First-principles data

crystal; space group; system; functional; remark; V/N [Å³ per atom]; observed
BeCdGeS3O; P1; -; DFT-PBEsol; -; 18; -
KNaCa2Br6; R3; -; DFT-HSE06; -; 34; -
Hf2TaWSi2; P-4m2; -; AM05; -; 17; -
Au (gold); I4/mmm; -; N12; -; 17; Au (Fm-3m): volume 16.88 Å³/atom (293 K, diffraction)
SnTe (tin monotelluride); Pnma; -; DFT-PBEsol; -; 30; SnTe (Fm-3m): volume 31.11 Å³/atom (diffraction)
AgMg3Zn2; Amm2; -; DFT-PBEsol; -; 17; -
ilmenite cadmium metastannate; R-3; -; DFT (LDA); -; 13; -
Li2ScBS4; I-4; -; DFT-r2SCAN; -; 19; -
Cd3ZnS3Te; P3m1; -1.5% (0001) biaxial strain; DFT-r2SCAN; -; 26; -
InBr2I; P63/mmc; -; DFT-PBEsol; -; 45; -
PbTiO3; Imma; -; MACE-MPA-0 (machine-learned potential); -; 14; PbTiO3 (P4mm): volume 12.66 Å³/atom (90 K, diffraction)
LaCoPoO6; P312; -; PET-MAD-S 1.6 (machine-learned potential); -; 14; -
Ag3ScIn2Se6; C2/m; -; DFT-HSE06; -; 28; -
RhGeO4; Cmmm; uniaxial strain ε = +1% along [010]; DFT-r2SCAN; -; 10; -
BeCdO2; Pmc21; -; M06-SX; doubtful: the cell isn't fully relaxed; 11; -
V3PtB4; Pmmm; -; PET-OMat-S (machine-learned potential); -; 9; -
MgTe; P42/mnm; -; PET-MAD-S 1.6 (machine-learned potential); -; 35; MgTe (P63mc): volume 32.42 Å³/atom (diffraction)
ScInAlN3; P3m1; +2% (0001) biaxial strain; OFR2; -; 11; -
YCu3Ge; P4mm; -; DFT-HSE06; -; 17; -
Sr3Y4O9; R3; -; SevenNet-0 (machine-learned potential); -; 17; -
PtZn2Ga; P4/mmm; -; DFT-HSE06; -; 15; -
In2PtAg; P4/mmm; -; r²SCAN+SOC; -; 19; -
Sc6Sn2C; Fm-3m; -; DFT (LDA); -; 19; -
BaGaSi; Pmmm; -; optB88-vdW; -; 27; -